{"formula": "Ca(H₂PO₄)₂·H₂O", "sg": "No. 2", "xc": "r²SCAN+rVV10", "CB effective mass mn* within the layers [m_e]": 0.55, "conduction-band density-of-states effective mass [m_e]": 0.58, "300 K effective density of conduction-band states NC [cm^-3]": 1.1e+19, "energy separation between the two lowest conduction bands [eV]": 1.30, "hole mass [m_e]": 9.0, "hole mass mh along the layers [m_e]": 7.1}
{"formula": "Hf₃S₈Sn₂", "sg": "No. 12", "xc": "r2SCAN meta-GGA", "CB effective mass mn* within the layers [m_e]": 0.57, "conduction-band density-of-states effective mass [m_e]": 0.70, "300 K effective density of conduction-band states NC [cm^-3]": 1.5e+19, "energy separation between the two lowest conduction bands [eV]": 0.55, "hole mass [m_e]": 0.55, "hole mass mh along the layers [m_e]": 0.58}
{"formula": "hafnium triselenide", "sg": "No. 11", "xc": "r²SCAN+rVV10", "CB effective mass mn* within the layers [m_e]": 0.27, "conduction-band density-of-states effective mass [m_e]": 2.0, "300 K effective density of conduction-band states NC [cm^-3]": 7.1e+19, "energy separation between the two lowest conduction bands [eV]": 0.18, "hole mass [m_e]": 0.71, "hole mass mh along the layers [m_e]": 0.51, "observed": "hole mass 0.27 m_e (along b, nano-ARPES)"}
{"formula": "O₆Sn₅", "sg": "No. 14", "xc": "r²SCAN+rVV10", "CB effective mass mn* within the layers [m_e]": 0.48, "conduction-band density-of-states effective mass [m_e]": 1.2, "300 K effective density of conduction-band states NC [cm^-3]": 3.2e+19, "energy separation between the two lowest conduction bands [eV]": 0.06, "hole mass [m_e]": 0.81, "hole mass mh along the layers [m_e]": 1.1}
{"formula": "C₆H₅Ag₂BrO₅S", "sg": "No. 14", "xc": "r²SCAN+rVV10", "CB effective mass mn* within the layers [m_e]": 7.0, "conduction-band density-of-states effective mass [m_e]": 8.5, "300 K effective density of conduction-band states NC [cm^-3]": 6.2e+20, "energy separation between the two lowest conduction bands [eV]": 0.00, "hole mass [m_e]": 2.7, "hole mass mh along the layers [m_e]": 1.8}
{"formula": "potassium acid carbonate", "sg": "No. 14", "xc": "r²SCAN+rVV10", "CB effective mass mn* within the layers [m_e]": 0.94, "conduction-band density-of-states effective mass [m_e]": 0.88, "300 K effective density of conduction-band states NC [cm^-3]": 2.1e+19, "energy separation between the two lowest conduction bands [eV]": 0.20, "hole mass [m_e]": 5.0, "hole mass mh along the layers [m_e]": 8.4}
{"formula": "Co₅MgMnO₁₂", "sg": "No. 1", "xc": "r²SCAN+U+rVV10", "CB effective mass mn* within the layers [m_e]": 37, "conduction-band density-of-states effective mass [m_e]": 18, "300 K effective density of conduction-band states NC [cm^-3]": 1.9e+21, "energy of the next same-spin conduction band above the lowest conduction band [eV]": 0.06, "hole mass [m_e]": 5.4, "hole mass mh along the layers [m_e]": 3.7}
{"formula": "LuScO2I2", "sg": "C2/m", "xc": "r²SCAN+rVV10", "CB effective mass mn* within the layers [m_e]": 1.6, "conduction-band density-of-states effective mass [m_e]": 4.2, "300 K effective density of conduction-band states NC [cm^-3]": 2.2e+20, "energy separation between the two lowest conduction bands [eV]": 0.00, "hole mass [m_e]": 0.85, "hole mass mh along the layers [m_e]": 0.58}
{"formula": "GeAsSe", "sg": "Pnna", "xc": "r²SCAN+rVV10", "CB effective mass mn* within the layers [m_e]": 0.50, "conduction-band density-of-states effective mass [m_e]": 1.3, "300 K effective density of conduction-band states NC [cm^-3]": 3.5e+19, "energy separation between the two lowest conduction bands [eV]": 0.00, "hole mass [m_e]": 1.6, "hole mass mh along the layers [m_e]": 2.1}
{"formula": "AuO", "sg": "No. 12", "xc": "r²SCAN+rVV10", "CB effective mass mn* within the layers [m_e]": 0.93, "conduction-band density-of-states effective mass [m_e]": 3.4, "300 K effective density of conduction-band states NC [cm^-3]": 1.6e+20, "energy separation between the two lowest conduction bands [eV]": 3.71, "hole mass [m_e]": 0.87, "hole mass mh along the layers [m_e]": 0.61}
{"formula": "erbium tribromide", "sg": "No. 12", "xc": "r²SCAN+rVV10", "CB effective mass mn* within the layers [m_e]": 0.89, "conduction-band density-of-states effective mass [m_e]": 1.2, "300 K effective density of conduction-band states NC [cm^-3]": 3.4e+19, "energy separation between the two lowest conduction bands [eV]": 0.21, "hole mass [m_e]": 1.7, "hole mass mh along the layers [m_e]": 4.2}
{"formula": "F₅HfIn", "sg": "No. 71", "xc": "r²SCAN+rVV10", "CB effective mass mn* within the layers [m_e]": 0.53, "conduction-band density-of-states effective mass [m_e]": 1.0, "300 K effective density of conduction-band states NC [cm^-3]": 2.5e+19, "energy separation between the two lowest conduction bands [eV]": 0.78, "hole mass [m_e]": 5.4, "hole mass mh along the layers [m_e]": 4.1}
{"formula": "BiTiAsO5", "sg": "P-1", "xc": "r²SCAN+rVV10", "CB effective mass mn* within the layers [m_e]": 1.4, "conduction-band density-of-states effective mass [m_e]": 2.5, "300 K effective density of conduction-band states NC [cm^-3]": 9.9e+19, "energy separation between the two lowest conduction bands [eV]": 0.13, "hole mass [m_e]": 2.0, "hole mass mh along the layers [m_e]": 3.4}
{"formula": "F₈HfSn₂", "sg": "No. 12", "xc": "r²SCAN+rVV10", "CB effective mass mn* within the layers [m_e]": 1.8, "conduction-band density-of-states effective mass [m_e]": 4.2, "300 K effective density of conduction-band states NC [cm^-3]": 2.2e+20, "energy separation between the two lowest conduction bands [eV]": 0.21, "hole mass [m_e]": 1.9, "hole mass mh along the layers [m_e]": 1.5}
{"formula": "F₁₁OV₃", "sg": "No. 2", "xc": "r²SCAN+U+rVV10", "CB effective mass mn* within the layers [m_e]": 11, "conduction-band density-of-states effective mass [m_e]": 10, "300 K effective density of conduction-band states NC [cm^-3]": 8.1e+20, "energy of the next same-spin conduction band above the lowest conduction band [eV]": 0.03, "separation between the spin-up and spin-down conduction band minima [eV]": 0.09, "hole mass [m_e]": 8.5}
{"formula": "IO3", "sg": "P-1", "xc": "r²SCAN+rVV10", "CB effective mass mn* within the layers [m_e]": 0.50, "conduction-band density-of-states effective mass [m_e]": 1.7, "300 K effective density of conduction-band states NC [cm^-3]": 5.4e+19, "energy separation between the two lowest conduction bands [eV]": 0.14, "hole mass [m_e]": 4.7, "hole mass mh along the layers [m_e]": 4.2}
{"formula": "ZrIBr", "sg": "P21/m", "xc": "r²SCAN+rVV10", "CB effective mass mn* within the layers [m_e]": 0.59, "conduction-band density-of-states effective mass [m_e]": 1.8, "300 K effective density of conduction-band states NC [cm^-3]": 6.2e+19, "energy separation between the two lowest conduction bands [eV]": 1.05, "hole mass [m_e]": 0.86, "hole mass mh along the layers [m_e]": 0.81}
{"formula": "zinc phosphinate", "sg": "No. 51", "xc": "r²SCAN+rVV10", "CB effective mass mn* within the layers [m_e]": 0.54, "conduction-band density-of-states effective mass [m_e]": 0.67, "300 K effective density of conduction-band states NC [cm^-3]": 1.4e+19, "energy separation between the two lowest conduction bands [eV]": 0.82, "hole mass [m_e]": 2.6, "hole mass mh along the layers [m_e]": 3.6}
{"formula": "MnP₂S₆", "sg": "No. 5", "xc": "r²SCAN+rVV10", "CB effective mass mn* within the layers [m_e]": 2.4, "conduction-band density-of-states effective mass [m_e]": 10, "300 K effective density of conduction-band states NC [cm^-3]": 8.3e+20, "energy of the next same-spin conduction band above the lowest conduction band [eV]": 0.14, "hole mass [m_e]": 1.7, "hole mass mh along the layers [m_e]": 1.2}
{"formula": "CaHAt2", "sg": "P-1", "xc": "r²SCAN+rVV10", "CB effective mass mn* within the layers [m_e]": 0.66, "conduction-band density-of-states effective mass [m_e]": 2.2, "300 K effective density of conduction-band states NC [cm^-3]": 8.4e+19, "energy separation between the two lowest conduction bands [eV]": 0.01, "hole mass [m_e]": 1.4, "hole mass mh along the layers [m_e]": 1.1}
{"formula": "C₉H₄FeN₂O₄", "sg": "No. 14", "xc": "r²SCAN+rVV10", "CB effective mass mn* within the layers [m_e]": 9.6, "conduction-band density-of-states effective mass [m_e]": 10, "300 K effective density of conduction-band states NC [cm^-3]": 8.1e+20, "energy of the next same-spin conduction band above the lowest conduction band [eV]": 0.00, "hole density-of-states effective mass [m_e]": 21, "300 K effective density of valence-band states NV [cm^-3]": 2.4e+21}
{"formula": "AuF₆Pt", "sg": "No. 2", "xc": "r2SCAN meta-GGA", "CB effective mass mn* within the layers [m_e]": 4.4, "conduction-band density-of-states effective mass [m_e]": 14, "300 K effective density of conduction-band states NC [cm^-3]": 1.2e+21, "energy of the next same-spin conduction band above the lowest conduction band [eV]": 1.09, "hole mass [m_e]": 4.9, "hole mass mh along the layers [m_e]": 4.9}
{"formula": "BrGaTe", "sg": "No. 36", "xc": "r²SCAN+rVV10", "CB effective mass mn* within the layers [m_e]": 0.32, "conduction-band density-of-states effective mass [m_e]": 1.1, "300 K effective density of conduction-band states NC [cm^-3]": 2.8e+19, "energy separation between the two lowest conduction bands [eV]": 0.08, "hole mass [m_e]": 0.77, "hole mass mh along the layers [m_e]": 0.57}
{"formula": "LaPSe₄", "sg": "No. 11", "xc": "r²SCAN+rVV10", "CB effective mass mn* within the layers [m_e]": 0.63, "conduction-band density-of-states effective mass [m_e]": 2.0, "300 K effective density of conduction-band states NC [cm^-3]": 7e+19, "energy separation between the two lowest conduction bands [eV]": 0.27, "hole mass [m_e]": 1.7, "hole mass mh along the layers [m_e]": 1.5}
{"formula": "Bi₂OS₂", "sg": "No. 12", "xc": "r²SCAN+rVV10", "CB effective mass mn* within the layers [m_e]": 1.2, "conduction-band density-of-states effective mass [m_e]": 1.1, "300 K effective density of conduction-band states NC [cm^-3]": 2.7e+19, "energy separation between the two lowest conduction bands [eV]": 0.31, "hole mass [m_e]": 2.3, "hole mass mh along the layers [m_e]": 2.1}
{"formula": "InBrCl2", "sg": "P-1", "xc": "r²SCAN+rVV10", "CB effective mass mn* within the layers [m_e]": 0.52, "conduction-band density-of-states effective mass [m_e]": 0.50, "300 K effective density of conduction-band states NC [cm^-3]": 8.9e+18, "energy separation between the two lowest conduction bands [eV]": 0.65, "hole mass [m_e]": 3.3, "hole mass mh along the layers [m_e]": 4.5}
{"formula": "NO₆TeY", "sg": "No. 64", "xc": "r²SCAN+rVV10", "CB effective mass mn* within the layers [m_e]": 9.2, "conduction-band density-of-states effective mass [m_e]": 7.6, "300 K effective density of conduction-band states NC [cm^-3]": 5.2e+20, "energy separation between the two lowest conduction bands [eV]": 0.00, "hole mass [m_e]": 3.7, "hole mass mh along the layers [m_e]": 3.1}
{"formula": "CaMn5Cl12", "sg": "C2/m", "xc": "r²SCAN+U+rVV10", "CB effective mass mn* within the layers [m_e]": 1.3, "conduction-band density-of-states effective mass [m_e]": 4.4, "300 K effective density of conduction-band states NC [cm^-3]": 2.3e+20, "energy of the next same-spin conduction band above the lowest conduction band [eV]": 0.00, "separation between the spin-up and spin-down conduction band minima [eV]": 0.17, "hole mass [m_e]": 4.8}
{"formula": "CuSe2Br", "sg": "P21/c", "xc": "r²SCAN+rVV10", "CB effective mass mn* within the layers [m_e]": 1.1, "conduction-band density-of-states effective mass [m_e]": 1.3, "300 K effective density of conduction-band states NC [cm^-3]": 3.7e+19, "energy separation between the two lowest conduction bands [eV]": 0.02, "hole mass [m_e]": 1.6, "hole mass mh along the layers [m_e]": 1.2}
{"formula": "Br₄CaGe", "sg": "No. 12", "xc": "r²SCAN+rVV10", "CB effective mass mn* within the layers [m_e]": 0.41, "conduction-band density-of-states effective mass [m_e]": 0.69, "300 K effective density of conduction-band states NC [cm^-3]": 1.4e+19, "energy separation between the two lowest conduction bands [eV]": 1.00, "hole mass [m_e]": 1.2, "hole mass mh along the layers [m_e]": 1.0}
{"formula": "RbPuSn2F8", "sg": "P2/m", "xc": "r²SCAN+rVV10", "CB effective mass mn* within the layers [m_e]": 23, "conduction-band density-of-states effective mass [m_e]": 10, "300 K effective density of conduction-band states NC [cm^-3]": 8.3e+20, "energy of the next same-spin conduction band above the lowest conduction band [eV]": 0.30, "separation between the spin-up and spin-down conduction band minima [eV]": 0.57, "hole density-of-states effective mass [m_e]": 22}
{"formula": "Zn(HSeO3)2·2H2O", "sg": "P21/c", "xc": "r²SCAN+rVV10", "CB effective mass mn* within the layers [m_e]": 1.8, "conduction-band density-of-states effective mass [m_e]": 2.6, "300 K effective density of conduction-band states NC [cm^-3]": 1.1e+20, "energy separation between the two lowest conduction bands [eV]": 0.26, "hole mass [m_e]": 8.8, "hole mass mh along the layers [m_e]": 8.0}